DFT results

| Crystal | Space group | Case | Functional | Remark | Result | observed |
|---|---|---|---|---|---|---|
| PdNi₂Zn₃ | - | (110)-oriented film, t ≈ 8 Å, outermost Ni atoms replaced with Cu | DFT (LDA) | doubtful | density of states within about 0.2 eV of the Fermi level 0.405 states/eV per atom | - |
| InAl₃P₂Sb₂(112̄0) | P3m1, no. 156 | d_slab = 10.4 Å | SevenNet-l3i5 (machine-learned potential) | - | surface energy 0.49 J/m² | - |
| WMoS₂Te₂ | - | neutral S-on-Te antisite (next to 2 Mo and 1 W) in a sheet, 36-atom supercell | HSE12s | doubtful | electron affinity 3.30 eV | - |
| Zr₄AuIn₃(110) | P4/mmm, no. 123 | d_slab = 4.4 Å | r2SCAN+D3(BJ) | - | work function 3.97 eV | - |
| MnCr₃Pt₁₂ | Im3̄m, no. 229 | - | DFT (PBEsol) | - | net moment 0.75 μB per atom | - |
| Sc5RhAg4 | P4/mmm | (101) surface, 9.7 Å film | DFT (PBEsol) | - | calculated band gap 0.00 eV | - |
| Si₄CGe₃ | Pmm2, no. 25 | neutral Si vacancy (next to 4 Ge), 32-atom supercell, referenced to the pure elements | DFT (PBEsol) | doubtful: it includes the strain energy of another functional's geometry | defect formation energy 1.38 eV | - |
| La4Ge3 | I-43d | neutral H interstitial, 28-atom cell, La-rich | SevenNet-0 (machine-learned potential) | - | defect formation energy -0.67 eV | - |
| NaLiY₂F₈ | Cmcm, no. 63 | O on the F site (next to 1 Na and 2 Y), site fraction 1/16 | hybrid DFT (HSE06) | - | calculated widest gap near the Fermi level 4.218 eV; calculated gap between filled and empty levels 3.745 eV; net spin moment of the cell 1 μB; largest spin moment on one atom 0.861 μB | - |
| palmierite-type Sr₃V₂O₈ | - | - | MS0 | - | calculated band gap 4.26 eV | band gap = 3.45 eV (powder, 295 K, UV-visible diffuse reflectance) |
| MoPt₅Cu₄ | P4/mmm, no. 123 | - | PET-OMAD-S (machine-learned potential) | - | energy of formation -0.19 eV per atom | - |
| Ta₈Nb₂C₅ | P1̄, no. 2 | Ti on the Ta site (site 1 of 4), site fraction 1/16 | hybrid DFT (HSE06) | - | substitution energy -0.17 eV | - |